C6H7ClCoN2O3 (P21/c): theory against experiment

Volume: calculated: r²SCAN+rVV10 10.08 Å³/atom | experiment: 10.84 Å³/atom (293 K, diffraction)